Calculated properties

Within r2SCAN meta-GGA, Ba4Ga3Si5 [P3m1] is found to have a volumetric mass density of 4.730 g/cm³, an avg. NN distance rNN of 2.752 Å, a unit cell dimension a of 8.393 Å, a c-axis lattice parameter of 5.173 Å, a mean interatomic distance between silicon and its 3 nearest neighbouring atoms of 2.427 Å and a mean interatomic distance between gallium and its 3 nearest neighbouring atoms of 2.435 Å.
triclinic Ag2ZnSiSe3S [P1] was studied in r2SCAN meta-GGA, where its volumetric mass density equals 5.186 g/cm³, its avg. NN distance rNN equals 2.323 Å, its unit cell dimension a equals 5.843 Å, its b-axis length equals 5.976 Å, its c-axis lattice parameter equals 6.736 Å and its mean interatomic distance between selenium and its 4 nearest neighbouring atoms equals 2.525 Å.
tetragonal LaAlGe [I4_1md] was studied in r2SCAN meta-GGA, where its volumetric mass density equals 5.601 g/cm³, its avg. NN distance rNN equals 2.738 Å, its unit cell dimension a equals 4.378 Å, its c-axis lattice parameter equals 14.76 Å and its average nearest-neighbor distance at the 3-coordinate Al site equals 2.494 Å. In the lab, it shows a = 4.339, c = 14.821 Å (tetragonal, ordered alpha-ThSi2 derivative, single crystal, 300 K, powder XRD).
trigonal CoPt2Si6 [P-3m1] was studied in r2SCAN meta-GGA, where its volumetric mass density equals 7.746 g/cm³, its avg. NN distance rNN equals 2.360 Å, its unit cell dimension a equals 3.923 Å, its c-axis lattice parameter equals 9.934 Å and its average nearest-neighbor distance at the 8-coordinate Pt site equals 2.479 Å.
hexagonal SrCdOSe [P6_3mc] was studied in r2SCAN meta-GGA, where its volumetric mass density equals 5.299 g/cm³, its avg. NN distance rNN equals 2.343 Å, its unit cell dimension a equals 4.127 Å, its c-axis lattice parameter equals 12.53 Å and its average nearest-neighbor distance at the 3-coordinate Sr site equals 2.475 Å.
Within r2SCAN+rVV10, trigonal HfTi2S2Se4 [P3m1] is found to have a volumetric mass density of 5.432 g/cm³, an avg. NN distance rNN of 2.534 Å, a unit cell dimension a of 3.578 Å, a c-axis lattice parameter of 18.04 Å and an average nearest-neighbor distance at the 6-coordinate Ti site of 2.534 Å.
rhombohedral MgMoBr6 [R-3] was studied in DFT (PBEsol), where its volumetric mass density equals 4.748 g/cm³, its avg. NN distance rNN equals 2.541 Å, its unit cell dimension a equals 6.454 Å, its c-axis lattice parameter equals 17.44 Å and its average nearest-neighbor distance at the 2-coordinate Br site equals 2.597 Å.
Within r2SCAN meta-GGA, cubic Co2AlSi [Fm-3m] (-0.8% isotropic strain within the (110) plane) is found to have a volumetric mass density of 6.719 g/cm³, an avg. NN distance rNN of 2.392 Å, a minimum distance from Co to its nearest neighbors of 2.391 Å, a longest Co bond length in the first coordination shell of 2.416 Å and a (110) out-of-plane strain of 0.535 %.
Within r2SCAN meta-GGA, trigonal BaPb2 [P-3m1] is found to have a volumetric mass density of 8.029 g/cm³, an avg. NN distance rNN of 3.249 Å, a unit cell dimension a of 4.924 Å, a c-axis lattice parameter of 5.434 Å and an average nearest-neighbor distance at the 3-coordinate Pb site of 3.111 Å.
Within r2SCAN meta-GGA, Nb5TaSn2 [P-4m2] is found to have a volumetric mass density of 9.836 g/cm³, an avg. NN distance rNN of 2.684 Å, a unit cell dimension a of 5.264 Å, a c-axis lattice parameter of 5.378 Å and an average nearest-neighbor distance at the 14-coordinate Ta site of 3.066 Å.
Within r2SCAN meta-GGA, BaZn3Si [I4mm] (remark: doubtful: two programs disagree under PBEsol) is found to have a volumetric mass density of 5.714 g/cm³, an avg. NN distance rNN of 2.750 Å and a mean first-shell distance ⟨R⟩ for the Zn site of 2.617 Å.
Within r2SCAN meta-GGA, monoclinic InGaAl2P3As [Cm] is found to have a volumetric mass density of 3.797 g/cm³, an avg. NN distance rNN of 2.400 Å, a unit cell dimension a of 7.963 Å, a b-axis length of 7.974 Å, a c-axis lattice parameter of 6.860 Å and a lattice parameter β (conventional cell) of 125.3 degrees.
Y2B [R-3m] was studied in r2SCAN meta-GGA, where its volumetric mass density equals 3.912 g/cm³, its avg. NN distance rNN equals 2.594 Å, its unit cell dimension a equals 3.824 Å, its c-axis lattice parameter equals 18.97 Å and its average nearest-neighbor distance at the 6-coordinate B site equals 2.594 Å.
Within r2SCAN meta-GGA, cubic ScNi5 [F-43m] is found to have a volumetric mass density of 7.780 g/cm³, an avg. NN distance rNN of 2.459 Å, a unit cell dimension a of 6.611 Å and a mean first-shell distance ⟨R⟩ for the Ni site of 2.510 Å.
Within DFT (PBEsol), tetragonal ordered Ta0.5Nb2.5Ir [I4/mmm] is found to have a volumetric mass density of 12.81 g/cm³, an avg. NN distance rNN of 2.780 Å, a unit cell dimension a of 4.603 Å, a c-axis lattice parameter of 12.60 Å and an average nearest-neighbor distance at the 8-coordinate Ir site of 2.773 Å.
beta-LiAl [Fd-3m] (+2.25% isotropic strain within the (110) plane) was studied in r2SCAN meta-GGA, where its volumetric mass density equals 1.698 g/cm³, its avg. NN distance rNN equals 2.754 Å, its minimum distance from Al to its nearest neighbors equals 2.754 Å, its longest Al bond length in the first coordination shell equals 2.812 Å and its (110) out-of-plane strain equals -0.515 %. In the lab, unstrained LiAl (δ, cubic, Fd-3m) shows a density of 1.725 g/cm³.